{"compound": "ordered PbMg0.5Zn0.5Se2", "space_group": "No. 47", "method": "r2SCAN meta-GGA", "volume per atom [A^3/atom]": 25.1}
{"compound": "NbRu3O8", "space_group": "C2/m", "system": "at 5 GPa", "method": "DFT (PBEsol)", "volume per atom [A^3/atom]": 10.5}
{"compound": "platinum (Pt)", "method": "r2SCAN meta-GGA", "volume per atom [A^3/atom]": 15.4, "measured": "volume = 15.09 Å³/atom (diffraction)"}
{"compound": "Sc4CoNi3Ga8", "space_group": "Cm", "method": "r²SCAN+rVV10", "volume per atom [A^3/atom]": 15.1}
{"compound": "La4Ti3O12", "space_group": "No. 148", "system": "at 3 GPa", "method": "r2SCAN meta-GGA", "volume per atom [A^3/atom]": 12.1, "measured": "La4Ti3O12 (R-3) at ambient pressure: volume = 12.33 Å³/atom (diffraction)"}
{"compound": "In4Hf2PbO12", "space_group": "No. 1", "method": "PET-MAD-S 1.6 (machine-learned potential)", "volume per atom [A^3/atom]": 12.5}
{"compound": "ordered Mg0.5Zn0.5Na2SiSe4", "space_group": "No. 38", "system": "at 3 GPa", "method": "MACE-MPA-0 (machine-learned potential)", "volume per atom [A^3/atom]": 25.6}
{"compound": "Ta4RhIn", "space_group": "No. 97", "method": "DFT (PBEsol)", "volume per atom [A^3/atom]": 17.8}
{"compound": "Cd2Pb3S3Se2", "space_group": "No. 166", "method": "r2SCAN meta-GGA", "volume per atom [A^3/atom]": 25.1}
{"compound": "BaGa2HfO6", "space_group": "No. 148", "method": "MACE-MPA-0+D3(BJ) (machine-learned potential)", "volume per atom [A^3/atom]": 15.3}
{"compound": "MgSnBi2", "space_group": "No. 123", "method": "DFT-LDA", "volume per atom [A^3/atom]": 26.6}
{"compound": "Mo4GaGeC2", "space_group": "No. 187", "method": "PET-MAD-S 1.6 (machine-learned potential)", "volume per atom [A^3/atom]": 13.3}
{"compound": "LiGaCl4", "space_group": "I-4", "method": "SevenNet-l3i5 (machine-learned potential)", "volume per atom [A^3/atom]": 31.2}
{"compound": "kesterite copper cadmium germanium selenide", "space_group": "No. 82", "method": "PET-OMAD-S (machine-learned potential)", "volume per atom [A^3/atom]": 22.7}
{"compound": "3R-niobium disulfide", "system": "+2% uniaxial strain along [11-20]", "method": "rev-vdW-DF2", "volume per atom [A^3/atom]": 19.4}
{"compound": "Sr4In2Hg6Sn3Ge5", "space_group": "Fmm2", "method": "DFT (PBEsol)", "volume per atom [A^3/atom]": 25.7}